[PBE] Y3Ir2Pt2Ga4 (Immm): shear modulus = 27 GPa, Young's modulus = 75 GPa
[r2SCAN+rVV10] WOCl3 (Immm): volume = 22.3 Å³/atom
[r2SCAN] Mn4Sb3As (P-6m2): net moment = 1.87 μB/atom
[r2SCAN] Hf2Os3Si (P63/mmc): energy of formation = -0.55 eV/atom
[r2SCAN] Cs4O(CO3) (Cmc21): net moment = 0.00 μB/atom
[r2SCAN] EuNiGa2 (Cmcm) (remark: the magnetic order is undecided): largest atomic moment = 6.75 μB, magnetisation = 1.09 T, size of the spin polarisation at Fermi level = 38 %, lead of parallel spins over the best other order = 1 meV per magnetic atom
[r2SCAN] ankerite (CaFe(CO3)2): largest atomic moment = 3.43 μB, magnetisation = 0.00 T, lead of parallel spins over the best other order = -2 meV per magnetic atom
[r2SCAN] TlSbS2 (P-1): bulk modulus = 22 GPa
[r2SCAN+rVV10] Rb2Be2PtSe4 (C2/m): net moment = 0.00 μB/atom
[r2SCAN] WFeC (Pnma): net moment = 0.00 μB/atom
[r2SCAN+rVV10] Cs2PbI4 (I4/mmm): density = 4.41 g/cm³, cohesive energy = 2.81 eV/atom
[PBE] RbBeF3 (Pm-3m): computed band gap = 6.90 eV
[r2SCAN] EuMg(CO3)2 (R32) (remark: the magnetic order is undecided): largest atomic moment = 6.81 μB, magnetisation = 0.71 T, lead of parallel spins over the best other order = 0.0 meV per magnetic atom
[r2SCAN+rVV10] CsCu2VS4 (Pma2): volume = 26.0 Å³/atom
[r2SCAN] W5CrP2 (P-4m2): computed band gap = 0.00 eV
[r2SCAN] TlGd3O6 (C2/m): volume = 14.4 Å³/atom
[PBE] Cu2O3 (R-3c): bulk modulus = 177 GPa
[r2SCAN+rVV10] LaICl3 (P2_1/m): energy of formation = -2.24 eV/atom
[PBE] RbPdF3 (Pm-3m): density = 5.00 g/cm³, energy above competing phases = 56 meV/atom, cohesive energy = 3.45 eV/atom; vs measured: density 5.16 g/cm³ (cubic perovskite, single crystal, pycnometry)
[r2SCAN+rVV10 with independent particles and G0W0's gap, where absorption reaches 1 per μm] MgIn2Se4 (Fd-3m), gap: G0W0, wavelength: 589, thickness: 500 (remark: 0.42 eV above the gap): photon energy at which absorption reaches 1 per μm = 2.50 eV
[PBEsol+DMFT at 600 K with a fixed double counting, paramagnetic] Ti5O8 (F-43m), double counting: fixed, kelvin: 600: paramagnet's gap by DMFT = 0.0 eV, mass enhancement by DMFT = 1.5, electronic heat capacity coefficient γ by DMFT, per formula unit = 54.2 mJ/(mol K²), paramagnet's largest lasting local moment along one axis by DMFT = 0.4 μB, largest instantaneous local moment along one axis by DMFT = 1.34 μB
[HSE06] CaFe2O4-type BaGd2O4: volume = 16.1 Å³/atom
[r2SCAN] chalcopyrite CuAlS2: density = 3.50 g/cm³, energy above competing phases = -62 meV/atom, cohesive energy = 4.32 eV/atom; vs measured: density 3.47 g/cm³ (chalcopyrite)
[r2SCAN+rVV10] Rb2AgIrBr6 (P-3m1): net moment = 0.00 μB/atom
[r2SCAN+U] Cs13Fe4O17 (P1): density = 4.58 g/cm³, energy above competing phases = 32 meV/atom
[r2SCAN+U] Fe2P2O7 (Pmn2_1): volume = 16.4 Å³/atom; vs measured: Fe2P2O7 (P21/c): volume 10.37 Å³/atom (296 K, diffraction)
[r2SCAN+rVV10] K3LiTi4O10 (Cmcm): shear modulus = 39.3 GPa, Young's modulus = 103 GPa
[PET-OMATPES, in a cluster expansion on structures that the potential relaxed and DFT didn't] ilmenite-type NiMnO3 (R-3), pair: Mn Ni (remark: not scaled to DFT): ordering energy by a learned potential's cluster expansion, scaled to DFT = 62 meV per atom
[PBE] GdNi (P6_3/mmc): volume = 21.9 Å³/atom; vs measured: GdNi (Cmcm): volume 20.62 Å³/atom (diffraction)
[a test of r2SCAN+U's magnetic order (no splitting calculated)] Y2MnFeO6 (P2_1/c): mean altermagnetic splitting in HSE06 = 0.000 eV
[HSE06] orthorhombic Ca2Ge: computed least direct gap = 0.74 eV
[r2SCAN] La2MgSn2 (P4/mbm): net moment = 0.00 μB/atom